Simulation summary

When ReCs3O4 [I-42m] is calculated with DFT-r2SCAN, the average volume per atom is 24.1 Å³/atom.
We ran PET-OMat-S (machine-learned potential) on LaGaSbBi [C222_1] and found that its average volume per atom is 29.4 Å³/atom.
When Z phase (CrNbN) is calculated with MACE-MPA-0 (machine-learned potential), the average volume per atom is 11.3 Å³/atom. Experimentally, it has a volume of 11.36 Å³/atom (diffraction).
We ran SevenNet-0 (machine-learned potential) on NiRu3 [P-6m2] and found that its average volume per atom is 12.9 Å³/atom.
We ran DFT-r2SCAN on CdMgSeTe [R3m] and found that its average volume per atom is 30.8 Å³/atom.
When FeCo4Pt6Cu [Pmm2] is calculated with EAM (force field), the average volume per atom is 12.9 Å³/atom.
We ran DFT-r2SCAN on Sr3As2 [Immm] and found that its average volume per atom is 40.4 Å³/atom.
When orthorhombic SrSnO3 [Pnma] is calculated with MACE-MPA-0 (machine-learned potential), the average volume per atom is 13.7 Å³/atom. As measured, SrSnO3 (Pnma) has a volume of 13.07 Å³/atom (diffraction).
We ran DFT-r2SCAN on PbO2 [Pnnm] and found that its average volume per atom is 14.1 Å³/atom. When PbO2 (P42/mnm) is measured, the volume is 13.87 Å³/atom (diffraction).
We ran DFT-PBEsol on CuNiMg4 [P4/mcc] and found that its average volume per atom is 17.2 Å³/atom.
When PdNiCs2C4N4Br2 [I4/mmm] is calculated with optPBE-vdW, the average volume per atom is 22.9 Å³/atom.
When Zr6C4NO [C2/m] is calculated with MACE-MPA-0 (machine-learned potential), the average volume per atom is 12.9 Å³/atom.
We ran MACE-MPA-0 (machine-learned potential) on Ni4PtFe2Mn [Amm2] and found that its average volume per atom is 12.1 Å³/atom.
When RbKBa4Bi2O10 [C2/m] is calculated with DFT-r2SCAN, the average volume per atom is 18.9 Å³/atom.
When CuAg2Mg [Fmmm] is calculated with DFT-r2SCAN, the average volume per atom is 16.0 Å³/atom.
We ran MACE-MPA-0 (machine-learned potential) on In5Se [Cm] and found that its average volume per atom is 28.2 Å³/atom.
When Cu8Co [I4/mmm] is calculated with EAM (force field), the average volume per atom is 11.8 Å³/atom.
When ordered ScSi0.75Ge0.25 [Cm] is calculated with DFT-r2SCAN, the average volume per atom is 18.4 Å³/atom.
We ran MACE-MPA-0 (machine-learned potential) on MoWPt4Ni3 [Cm] and found that its average volume per atom is 14.1 Å³/atom.
We ran DFT-PBEsol on In2CuAsTe2 [F222] (remark: doubtful: it relaxed to a cell whose proportions differ from the given one's by over 8%) and found that its average volume per atom is 29.2 Å³/atom.
When NbZr2HfN4 [R3m] is calculated with MACE-MPA-0 (machine-learned potential), the average volume per atom is 11.8 Å³/atom.
We ran DFT-HSE06 on double perovskite CdBa2TeO6 and found that its average volume per atom is 14.6 Å³/atom.
When CoSb2O3Br2 [P-1] is calculated with r2SCAN+rVV10 (remark: not the ground state), the average volume per atom is 20.2 Å³/atom.
When Cu2Ni8Co2W3Mo [I4/mmm] is calculated with PET-OMat-S (machine-learned potential), the average volume per atom is 12.1 Å³/atom.
When Pt4Pd4Rh [Cm] is calculated with HISS, the average volume per atom is 14.7 Å³/atom.
When GaBNP [C2/m] is calculated with rVV10, the average volume per atom is 14.4 Å³/atom.
When Sn2Cu [Fm-3m] is calculated with HISS, the average volume per atom is 22.0 Å³/atom.
When Al2NiPd3Zr2 [P3m1] is calculated with DFT-PBEsol, the average volume per atom is 16.2 Å³/atom.
When Ni5Co6Ir [Immm] is calculated with PET-OMat-S (machine-learned potential), the average volume per atom is 11.2 Å³/atom.
We ran DFT-PBEsol on MgAs2 [Cmce] and found that its average volume per atom is 21.3 Å³/atom.
When RuCoYGe2 [I-4m2] is calculated with DFT-PBEsol, the average volume per atom is 16.3 Å³/atom.
We ran PET-MAD-S 1.6 (machine-learned potential) on Au2RbCsSSe [Pm] and found that its average volume per atom is 37.0 Å³/atom.